Calculations on ordered Sn₀.₁₂₅Ge₀.₁₂₅Si₀.₇₅ in Amm2 (-0.8% strain applied along the [010] axis) with LAK yield a calculated energy gap of 0.59 eV.

Calculations on PtNiSi2 in Pmc21 (-2% uniaxial strain along [010]) with r2SCAN+rVV10 yield a total density of states (TDOS) at E_F of 0.210 states/eV per atom.

Calculations on Au₂PbPSb in Amm2 (+3.6% strain applied along the [010] axis) with PET-OMAD-S (machine-learned potential) yield an atomic volume of 25.7 Å³ per atom.

Calculations on GaAlN2O8 in C2 (-1.6% biaxial strain in the (001) plane) with DFT (PBE) yield a longest Ga–X distance (X = first-shell neighbor) of 1.929 Å and a strain perpendicular to the (001) plane of 1.181 %.

Calculations on LiSbS2 in R-3m with HSE06@PBE yield a calculated energy gap of 1.43 eV.

Calculations on fcc iridium in Fm3̄m with r2SCAN meta-GGA yield an atomic volume of 14.3 Å³ per atom. In experiments on Ir (Fm-3m), the volume is 14.15 Å³/atom (diffraction).

With PET-OMAD-S (machine-learned potential), we obtain for Pt₁₀PbSnSi₂ in Pmmm a G_Hill of 58.94 GPa and a Hill-averaged Young's modulus of 161.2 GPa.

Calculations on W2Se3Te in P3m1 with PBE0@PBE yield a calculated energy gap of 1.79 eV.

Calculations on MnNiCl₂Br₂ in C2/m with rVV10 yield a largest local spin magnetic moment μ_spin of 4.327 Bohr magnetons.

Calculations on BiI₃ (bismuth iodide) in P3̄ ((0001)-plane biaxial strain: +2.4%) with PBE+D3(BJ) yield a strain perpendicular to the (0001) plane of -0.896 %.

Calculations on Pb₂FeNbO₆ in P4/mmm (uniaxial strain ∥ [001]: +1.6%, transverse dimensions constant) with DFT (PBEsol) yield an average nearest-neighbor distance of 2.110 Å, a min. O–1NN distance of 1.976 Å and a longest O–X distance (X = first-shell neighbor) of 2.043 Å.

Calculations on AgTlTe in Pnma ((001)-plane biaxial strain: -0.8%) with DFT (PBE) yield an atomic volume of 28.9 Å³ per atom. Experimentally, unstrained AgTlTe (Pnma) has a volume of 27.44 Å³/atom (diffraction).